Calculated properties

Compound; Space group; Case; Method; Average volume per atom [Å^3/atom]; experiment
ordered ThSbSe0.5S0.5; P2_1/m; 3 GPa; r2SCAN meta-GGA; 25.2; -
Hf5 N6 Zr1; P-6m2; -1% equibiaxial strain in (0001); r2SCAN meta-GGA; 11.4; -
Co3 Fe1 Mn1 Ni3; P4mm; uniaxial strain ε = +2% along [110]; MEAM (force field); 11.3; -
Cu1 In1 O1; Pma2; -; DFT (PBE); 18.1; -
rocksalt tantalum carbide; -; -; DFT-LDA; 10.8; volume 11.04 Å³/atom (diffraction)
spinel Lu2CdS4; -; +1.6% equibiaxial strain in (001); r2SCAN meta-GGA; 24.5; unstrained Lu2CdS4 (Fd-3m): volume 23.41 Å³/atom (diffraction)
C2 Si1 W1; P3m1; -; PET-OMat-S (machine-learned potential); 11.7; -
ordered CuInS1.5Se0.5; C2; -; DFT (PBEsol); 21.6; -
C3 Ge3 Si5 Sn1; Cm; -; r2SCAN meta-GGA; 15.9; -
N8 Sn3 Zr3; R-3m; -; WC; 13.7; -
marcasite iron(II) disulfide; Pnnm; -; DFT (PBEsol); 13.2; volume 13.61 Å³/atom (diffraction)
Ge1 Si2; P3m1; uniaxial strain ε = -3% along [0001]; DFT (PBEsol); 20.6; -
Zr3SiO8; C2/m; -; rigid-ion Morse (force field); 11.6; -
Cu1 O2 Sn1; P4mm; -; PBE+D3(BJ); 15.1; -
lithium hexafluorostannate; P-31m; uniaxial strain ε = +1% along [11-20]; SevenNet-0 (machine-learned potential); 11.4; -
As2 Ca2 O1 Sr2; Cmm2; +2% equibiaxial strain in (100); r2SCAN meta-GGA; 25.9; -
Cs1 Sn1; Cmcm; -; DFT (PBEsol); 47.6; Cs1 Sn1 (I41/acd): volume 45.51 Å³/atom (295 K, diffraction)
CrMoN2; Pmm2; -1% biaxial strain in the (001) plane; DFT (PBE); 9.1; -
Mo2 Nb1 W1; Pm; +1% equibiaxial strain in (001); DFT (PBEsol); 16.1; -
Hg1 In1 Pt1; P3m1; P3m1 ordering, 67% unlike pairs; DFT (PBEsol); 21.7; -
Ca1 Pb1 Te2; P4/mmm; +1.6% equibiaxial strain in (001); DFT-LDA; 32.3; -
PdCoOS; R3m; -; DFT (PBEsol); 12.5; -
GaAl2P2As; P3m1; -; DFT (PBE); 21.9; -
Mg1 O3 Zn2; Imm2; uniaxial strain ε = +1% along [010]; rigid-ion Morse (force field); 11.8; -